DFT results

formula  space group  system  theory  remark  result  lab value
Rb5SiO4(OH)  C2/m  -  G₀W₀@r2SCAN  -  min. Eg^dir (G0W0, r2SCAN start) 5.64 eV; G₀W₀/r²SCAN gap difference Eg(direct) − Eg(fundamental) 0.06 eV  -
CdGaAlSnP4  I-4  -  hybrid DFT (HSE06)  -  calculated smallest valence-to-conduction band separation at the same k-point 1.67 eV; calculated Eg (with SOC) 1.64 eV; ρ_calc 4.12 g/cm³; energy relative to the most stable decomposition products 19 meV per atom  -
Ag1 Al1 O5 Y2  P-6m2, no. 187  -  DFT (r2SCAN)  -  electron effective mass for density of states calculations 0.75 m_0; valence-band DOS effective mass 12.02 m_0; minimum energy separation to the next conduction band for states near the CBM 1.16 eV; m*e along the lightest axis 0.64 m_0; heaviest principal electron mass 0.93 m_0; energy separation between the CBM and the opposite-spin conduction band edge 0.00 eV  -
Cu4 Sc1 Se4 (0001)  P-3m1, no. 164  -  DFT (r2SCAN)  -  work function Φ 5.40 eV  -
Zr7Sn2N6  R-3m  -  DFT (r2SCAN)  -  magnetic moment per atom 0.00 μB/atom  -
Pd1 Sn2  Pa-3, no. 205  -  DFT (r2SCAN)  -  magnetic moment per atom 0.00 μB/atom  -
Ba2 Bi1 In1 O6  Fm-3m, no. 225  -  DFT (r2SCAN)  -  atomic volume 15.2 A^3/atom  -
zirconium molybdate  C2/c, no. 15  -  derived from HSE06, and from the study of self-trapping (r2SCAN, with the carrier's self-interaction removed), with any spin-orbit correction  -  calculated energy gap, corrected for any spin-orbit coupling, minus the depth of the self-trapped hole (STH) state measured from the VBM 2.77 eV  -
AlNbCl8  C2/c  -  r2SCAN+rVV10  -  ρ_calc 2.77 g/cm³; energy relative to the most stable decomposition products 3 meV per atom; cohesive energy 3.79 eV atom⁻¹  -
Co3CuGe4  Pm  -  DFT (r2SCAN)  the magnetic order is undecided  magnetic moment per atom 0.00 μB/atom  -
Ag3 Po2  P-421m, no. 113  -  DFT (r2SCAN)  -  magnetic moment per atom 0.00 μB/atom  -
phenakite (beryllium silicate)  -  -  DFT (r2SCAN)  -  EST (hole) 0.90 eV; depth of the hole polaron level 2.34 eV  -
Au2 Cr3 Ir2  P2/m, no. 10  -  DFT (r2SCAN)  -  formation energy per atom -0.11 eV atom⁻¹  -
Hg1 O2 Sr1  R-3m, no. 166  -  DFT (r2SCAN)  -  G-modulus 14 GPa; E 39 GPa  -
bismuth arsenate  C2/c, no. 15  -  r2SCAN+rVV10  -  ρ_calc 8.59 g/cm³; energy relative to the most stable decomposition products 127 meV per atom; cohesive energy 4.21 eV atom⁻¹  BiAsO4 (phase not stated): density 7.14 g/cm³
Cu1 O2 Y1  Pmmn, no. 59  -  r2SCAN+U  -  atomic volume 13.3 A^3/atom  -
As1 Ca1 Co1 O5  C2/c, no. 15  no spin  DFT (r2SCAN)  -  formation energy per atom -1.85 eV atom⁻¹  -
ordered Sn0.1Ge0.9  I-4, no. 82  -  DFT (r2SCAN)  -  magnetic moment per atom 0.00 μB/atom  -
tungstenite (tungsten disulfide)  P63/mmc, no. 194  V_S^{0}, S-rich  DFT (r2SCAN)  -  E_form 3.11 eV  -
Li2Ni3O6  C2/m  -  DFT (r2SCAN)  -  largest atom-resolved magnetic moment 1.58 μ_B; spontaneous magnetization 0.00 T; energy advantage of parallel spin alignment over the best alternative arrangement -7 meV per magnetic atom  -
Al31 As31 Cu1 I1  R3m, no. 160  compare: mixture  DFT (PBEsol)  -  volume calculated with the PBEsol functional 22.97 A^3/atom; PBEsol formation enthalpy ΔHf at 0 K -0.406 eV atom⁻¹  -
Pd1 Pt1 Te3  P21/m, no. 11  -  r2SCAN+rVV10  -  G-modulus 29 GPa; E 76 GPa  -
tungsten sulfoselenide  Pnnm, no. 58  -  DFT (r2SCAN)  -  atomic volume 20.4 A^3/atom  -
TaTe2  P-62c  -  r2SCAN+rVV10  -  atomic volume 28.7 A^3/atom  TaTe2 (C2/m): volume 26.32 Å³/atom (diffraction)